Computed values

## α-silver gallium oxide (R-3m, No. 166), biaxially strained by -1% in the (0001) plane
GGA-PBEsol results
ΔE vs. the undeformed cell: 2.759 meV atom⁻¹
avg. in-plane stress (+ = tension): -3.181 GPa

## trigonal Ge3Si5C8 (P3m1, No. 156)
r²SCAN results
density ρ: 4.321 g cm⁻³
⟨d_NN⟩: 1.899 angstrom
a: 3.134 angstrom
cell length c: 20.53 angstrom
avg. NN distance at the Ge site (4 neighbors): 1.951 angstrom

## cubic TaHf3O (Pm-3m, No. 221), +1.5% axial strain in the [110] direction
OFR2 results
N(E) within ~0.2 eV of E_F: 0.485 states/eV per atom
ΔE vs. the undeformed cell: 2.674 meV atom⁻¹
uniaxial stress (+ tensile, − compressive): 3.295 GPa

## cubic PdNiMg2 (Fm-3m, No. 225)
vdW-DF2 results
frequency of the lowest Γ-point optical mode (negative values denote imaginary frequencies): 105.3 1/cm

## trigonal Al2GaScN4 (P3m1, No. 156), -1.5% axial strain in the [0001] direction
HSE06+BSE results
exciton binding energy (lowest direct state): 0.347 eV
energy of the first bright exciton: 4.001 eV
n_BSE(589 nm): 2.438

## rhombohedral SnGeSb2Se5 (R3m, No. 160)
LDA+SOC results
remark: doubtful: it includes the strain energy of another functional's geometry
formation energy: -0.22 eV/atom

## post-perovskite MgGeO3 (Cmcm)
rigid-ion Morse (force field) results
atomic volume: 9.4 Å3/atom
experiment: MgGeO3 (C2/c): volume 10.88 Å³/atom (293 K, diffraction)

## NbPd (P4/nmm)
GGA-PBEsol results
C44: 93.89 GPa